Calculations on Pb3Si3N8 [P-6] (+1.6% biaxial strain in the (0001) plane) with hybrid DFT (HSE06) yield an a-axis length of 8.478 Å, a lattice parameter c of 3.176 Å, a mass density of 6.870 g/cc, a mean NN distance of 1.848 Å, a d_min(Pb–first shell) of 2.075 Å and a maximum first-shell Pb–neighbour separation r_max of 2.200 Å.

Calculations on WC-type SeZr [#187] with DFT-PBEsol yield an a-axis length of 3.533 Å, a lattice parameter c of 3.601 Å, a mass density of 7.261 g/cc and a mean NN distance of 2.721 Å.

With hybrid DFT (HSE06), we obtain for AlCu₂GaS₄ [#82] (+1.5% uniaxial strain along [110]) an a-axis length of 5.394 Å, a lattice parameter c of 10.41 Å, a mass density of 3.859 g/cc, a mean NN distance of 2.286 Å, a d_min(S–first shell) of 2.264 Å and a maximum first-shell S–neighbour separation r_max of 2.344 Å.

With DFT (r2SCAN), we obtain for Cu4O3 [I41/amd] (-1.6% biaxial strain in the (110) plane) an a-axis length of 5.842 Å, a lattice parameter c of 9.688 Å, a mass density of 6.077 g/cc, a mean NN distance of 1.853 Å, a d_min(Cu–first shell) of 1.820 Å and a maximum first-shell Cu–neighbour separation r_max of 1.980 Å. Measurements on unstrained Cu4O3 (I41/amd) find a = 5.837, c = 9.932 Å (diffraction). Measurements on unstrained Cu4O3 (paramelaconite, tetragonal, I41/amd) find a density of 6.04 g/cm³.

With r²SCAN+rVV10, we obtain for H₈N₂S₂Sn₄ [#15] (-2% biaxial strain in the (001) plane) an a-axis length of 13.99 Å, a lattice parameter b of 5.437 Å, a lattice parameter c of 13.44 Å, a mass density of 3.777 g/cc, a mean NN distance of 1.769 Å and a d_min(H–first shell) of 1.705 Å.

With DFT (r2SCAN), we obtain for Sc2IrNi2Pt [C2/m] an a-axis length of 8.799 Å, a lattice parameter b of 4.836 Å, a lattice parameter c of 5.328 Å, a mass density of 10.89 g/cc and a mean NN distance of 2.601 Å.

With DFT (r2SCAN), we obtain for CoF₆Ga [#148] (at 2.5 GPa) an a-axis length of 4.791 Å, a lattice parameter c of 13.22 Å, a mass density of 4.599 g/cc, a mean NN distance of 1.893 Å, a d_min(Co–first shell) of 1.903 Å and a maximum first-shell Co–neighbour separation r_max of 1.903 Å.

Calculations on Ti4RuFe3 [I4/mmm] (at 8 GPa) with DFT (r2SCAN) yield an a-axis length of 4.160 Å, a lattice parameter c of 23.55 Å, a mass density of 7.499 g/cc, a mean NN distance of 2.538 Å, a d_min(Ru–first shell) of 2.562 Å and a maximum first-shell Ru–neighbour separation r_max of 2.564 Å.

Calculations on C₂H₈NO₂P [#14] with HSE06+D3 yield an a-axis length of 5.845 Å, a lattice parameter b of 6.144 Å, a lattice parameter c of 13.07 Å, a mass density of 1.564 g/cc, a mean NN distance of 1.167 Å and a ∠(a, c) of the conventional cell of 99.32 deg.

With DFT (r2SCAN), we obtain for CoNi₂PtSi₄ [#107] (+2.4% biaxial strain in the (001) plane) an a-axis length of 3.748 Å, a lattice parameter c of 13.96 Å, a mass density of 8.193 g/cc, a mean NN distance of 2.317 Å, a d_min(Ni–first shell) of 2.308 Å and a maximum first-shell Ni–neighbour separation r_max of 2.310 Å.

Calculations on Cr₄TaW₄ [#139] (-2% biaxial strain in the (001) plane) with DFT (r2SCAN) yield an a-axis length of 8.968 Å, a lattice parameter c of 3.103 Å, a mass density of 14.96 g/cc, a mean NN distance of 2.581 Å, a d_min(Ta–first shell) of 2.657 Å and a maximum first-shell Ta–neighbour separation r_max of 3.103 Å.

With DFT-PBEsol, we obtain for Co₃MnPt₂ [#12] an a-axis length of 8.233 Å, a lattice parameter b of 3.665 Å, a lattice parameter c of 5.194 Å, a mass density of 13.90 g/cc, a mean NN distance of 2.564 Å and a ∠(a, c) of the conventional cell of 108.6 deg.